| crystal | symmetry | case | theory | remark | calculated bandgap [eV] | experimental value |
|---|---|---|---|---|---|---|
| trigonal Rh$_3$Si$_2$ | P$\bar{3}$m1 | (10$\bar{1}$0) biaxial strain, ε$_∥$ = +3%, ε$_⊥$ = 0 | PBEsol | - | 0.0 | - |
| rhombohedral InGaO$_3$ | R3c | ε$_{biax}$ = +3% in the (11$\bar{2}$0) plane | PBE | - | 1.2 | unstrained InGaO3 (β-Ga2O3 type, C2/m): band gap = 3.3 eV (approximate) |
| cubic SrSnO3 | Pm-3m | - | GW (G0W0 from PBE) | - | 3.1 | SrSnO3 (Pnma): optical gap = 4.1 eV (roughly, an indirect gap, at an unstated temperature) |
| Pb2TiSnO6 | P4/mmm | P4/mmm order with 33% unlike pairs | HSE06 | - | 3.1 | - |
| monoclinic CdZnO$_2$ | Cm | initial space group Cm, form 2 | r2SCAN+rVV10 | - | 0.4 | - |
| MnSi | Pm-3m | - | PBE | - | 0.0 | MnSi (P213): band gap = 0 eV (a metal, no gap) |
| Sn2Ge3Se3Te2 | R3m | +2.4% uniaxial strain along [010], other dimensions held | HSE06 | doubtful: the step to a band edge, which was taken from another method's bands, may not hold here | 0.2 | - |
| trigonal Cd$_2$ZnS$_2$Se | P3m1 | - | HSE06@PBE | - | 1.6 | - |
| cubic Mg$_3$ZnO$_4$ | Pm$\bar{3}$m | - | PBEsol | - | 2.2 | - |
| antiperovskite Sr$_3$PbO | - | - | r²SCAN | doubtful: so small a gap may close between the k-points | 0.0 | - |
| Mg4Te3Se | P-43m | - | PBE0 | - | 3.7 | - |
| orthorhombic Nb$_3$AsP$_2$ | Imm2 | uniaxial ε_[100] = +2%, ε$_⊥$ = 0 | BLYP | - | 0.0 | - |
| orthorhombic AlB$_2$N$_2$P | Amm2 | - | PBE0 | - | 2.2 | - |
| monoclinic AlB$_2$N$_3$ | Cm | - | GW (G0W0 from PBE) | - | 4.6 | - |
| CdMgSSe | R3m | - | HSE06 | - | 2.4 | - |
| trigonal W$_4$S$_5$Te$_3$ | P3m1 | - | HSE06 | - | 0.0 | - |
| hexagonal SiO$_2$ | P6$_3$22 | - | HSE06@PBE | - | 7.2 | SiO2 (amorphous): band gap = 8.9 eV (approximate) |
| orthorhombic CdZnSnO$_4$ | Pmc2$_1$ | at 4 GPa | HSE06@PBE | - | 2.3 | - |
| Sb2GeO5 | Cmc21 | +0.75% shear strain between [100] and [001] | PBE | - | 2.2 | - |
| Bi2S3 | - | sheet | PBEsol | - | 1.0 | - |
| tetragonal BZrN$_2$Cl | I$\bar{4}$m2 | - | GW (G0W0 from PBE) | - | 3.8 | - |
| rhombohedral HfNbC$_2$ | R$\bar{3}$m | keeping the HfWC$_2$ lattice | r²SCAN | - | 0.0 | - |
| orthorhombic KLaRu$_2$O$_6$ | Amm2 | ε$_{biax}$ = +1.2% in the (001) plane | HSE06 | - | 0.0 | - |
| Pb5ZnS5Se | P2 | - | HSE06 | - | 1.2 | - |
| Ge3SSeTe | Cm | +4.5% shear strain between [010] and [001] | revPBE | - | 0.4 | - |
| rhombohedral Li$_2$Cr$_3$TeO$_8$ | R$\bar{3}$m | - | mBJ | - | 0.6 | - |
| rhombohedral Tl$_2$ClBr | R$\bar{3}$m | - | HSE06@PBE | - | 2.6 | - |
| rhombohedral Cd$_3$HgTe$_4$ | R3m | - | r²SCAN | - | 0.5 | Cd0.75Hg0.25Te (alloy, F-43m): optical gap = 1.03 eV (film, electrodeposited, annealed at 300 C, optical absorption) |
| GaAl3As3Sb | Cm | +4.5% shear strain between [001] and [010] | GLLB-SC | - | 1.5 | - |
| trigonal HgMg$_3$S$_2$Se$_2$ | P3m1 | ε$_{biax}$ = -3% in the (11$\bar{2}$0) plane | r²SCAN | - | 1.5 | - |
| rhombohedral Pb$_2$SSe | R$\bar{3}$m | shear strain of +1.5% between the [1$\bar{1}$00] and [0001] directions | PBE | - | 0.4 | unstrained PbS0.5Se0.5 (alloy, Fm-3m): band gap = 0.33 eV (300 K) |
| wurtzite CdS | - | - | HSE06@PBE | - | 2.0 | band gap = 2.42 eV (bulk) |